DFT results

formula, space group, case, method, remark, result, experimental value
CaCu2O3 (calcium copper oxide), "Pmmn, no. 59", under uniaxial strain of -1.5% in the [100] direction, r²SCAN, -, DOS near EF (about ±0.4 eV) 0.279 states/eV per atom; energy difference ΔE with respect to the unstrained lattice 1.327 meV atom⁻¹; uniaxial stress σ (positive in tension) -2.111 GPa, -
VWTiHf2N5, Imm2, -, GGA-PBEsol, -, crystal density 11.62 g/cm^3; average distance from each atom to its closest neighbor 2.119 angstrom; a-axis length 3.060 angstrom; unit-cell parameter b 4.318 angstrom; unit-cell edge length c 15.35 angstrom; mean V-site bond distance (CN = 6) 2.110 angstrom, -
C8H9NSe, P-1, -, r2SCAN+D3(BJ), -, effective mass of electrons 1.55 m₀, -
MgMn5Te6 (magnesium manganese telluride), "P3m1, no. 156", -, SevenNet-0 (machine-learned potential), -, ΔEf -0.24 eV per atom, -
intermetallic Ba3La6CoCu2, "P-31m, no. 162", ordered P-31m structure with 33% unlike-atom pairs, HSE06, doubtful: it includes the strain energy of another functional's geometry, relative energy vs. the P-31m ordering with 67% heteroatomic pairs 9.363 meV atom⁻¹, -
Ba2SrPbTe4 (barium strontium lead telluride), "P2/m, no. 10", -, GGA-PBEsol, -, ΔEf -1.40 eV per atom, -
TaS2, Fmm2, -, rev-vdW-DF2, -, V/N 19.6 Å3/atom, TaS2 (P63/mmc): volume = 19.18 Å³/atom (diffraction)
intermetallic TaPt2, "Fd-3m, no. 227", cell parameters taken from TaCo2, revTPSS, -, DOS near EF (about ±0.2 eV) 0.650 states/eV per atom, -
YRhH6 (yttrium rhodium hydride), "R-3m, no. 166", "-3% uniaxial deformation along [0001], cell otherwise fixed", HSE06, -, calculated energy gap 1.96 eV, -
RbZn2I5 (rubidium zinc iodide), "C2, no. 5", -, r²SCAN, -, calculated energy gap 3.60 eV, -
Zr4NiPt3Ge4 (zirconium nickel platinum germanide), "Pm, no. 6", under uniaxial strain of -1.5% in the [010] direction, r²SCAN, -, DOS near EF (about ±0.4 eV) 0.275 states/eV per atom; energy difference ΔE with respect to the unstrained lattice 2.390 meV atom⁻¹; uniaxial stress σ (positive in tension) -2.909 GPa, -
SrRhNiBiSb, "P4/nmm, no. 129", +6.75% [100]/[001] shear strain, r²SCAN, doubtful, energy difference ΔE with respect to the unstrained lattice 9.956 meV atom⁻¹, -
In2Si2P3Br3, -, sheet, HSE06, -, average distance from each atom to its closest neighbor 2.274 angstrom; thickness excluding van der Waals radii 4.035 angstrom; a-axis length 6.833 angstrom; mean In-site bond distance (CN = 3) 2.481 angstrom, -
GeH4 (germane), "C2/c, no. 15", -, LDA, -, strong-absorption onset (α = 10 μm⁻¹) 3.087 eV; reflectance at 589 nm 17.38 %; refractive index at 589 nm 2.422; extinction coefficient k at 589 nm 0.126; refractive index at 193 nm 1.632; extinction coefficient k at 193 nm 1.079, -
SrCuSe2 (strontium copper selenide), "Cmcm, no. 63", "+2.4% equibiaxial strain in (001), other strain components zero", r²SCAN, -, average distance from each atom to its closest neighbor 2.597 angstrom; shortest Cu nearest-neighbour distance 2.370 angstrom; longest Cu bond length in the first coordination shell 2.440 angstrom, -
VGa12, Im-3, -, LDA, -, net spin moment 0.02 μB per atom, -
AlSc4N5 (aluminum scandium nitride), "I4/m, no. 87", -, PET-MAD-S 1.6 (machine-learned potential), without LO-TO splitting, highest phonon wavenumber at q = 0 (without LO–TO splitting) 607 1/cm, -
NiWO4, P2/c, spins up-down-up-down, r²SCAN, -, maximum site-projected spin moment 1.637 Bohr magnetons; magnetic energy difference E − E(FM start) -5.483 meV per Ni atom, "NiWO4 (P2/c): ordered moment = 2.25 μB (for Ni, by neutron diffraction, on a single crystal)"
K2MgCoH6, P-3m1, -, r²SCAN, -, crystal density 2.002 g/cm^3; average distance from each atom to its closest neighbor 1.868 angstrom; a-axis length 5.769 angstrom; unit-cell edge length c 4.820 angstrom; mean Mg-site bond distance (CN = 6) 1.985 angstrom, -
intermetallic RhCo5, "P-62m, no. 189", -, r2SCAN+rVV10, -, DOS near EF (about ±0.2 eV) 0.740 states/eV per atom; spin polarization near EF -70.57 %; maximum site-projected spin moment 1.932 Bohr magnetons; orbital contribution to the magnetic moment of the most magnetic element 0.093 Bohr magnetons, -
open-framework Si (Si24), Cmcm, +0.8% uniaxial strain along [001], HSE06, -, calculated minimum direct band gap 1.137 eV; harmonic mean of the directional hole effective masses 0.292 m₀; energy difference ΔE with respect to the unstrained lattice 0.586 meV atom⁻¹; uniaxial stress σ (positive in tension) 1.111 GPa, "unstrained Si (Cmcm): smallest direct gap = 1.51 eV (single crystal, optical absorption); unstrained Si (Fd-3m): hole mass = 0.5 m_e (density-of-states)"
LuRu2GeC, "Cmcm, no. 63", -, r²SCAN, -, DOS near EF (about ±0.2 eV) 0.463 states/eV per atom, -
ScNbCoSi2 (scandium niobium cobalt silicide), "C2/m, no. 12", -, r²SCAN, -, V/N 14.8 Å3/atom, -
Ca (calcium), "I4/mmm, no. 139", -, MEAM (force field), doubtful, V/N 43.0 Å3/atom, "Ca (Fm-3m): volume = 43.63 Å³/atom (299 K, diffraction)"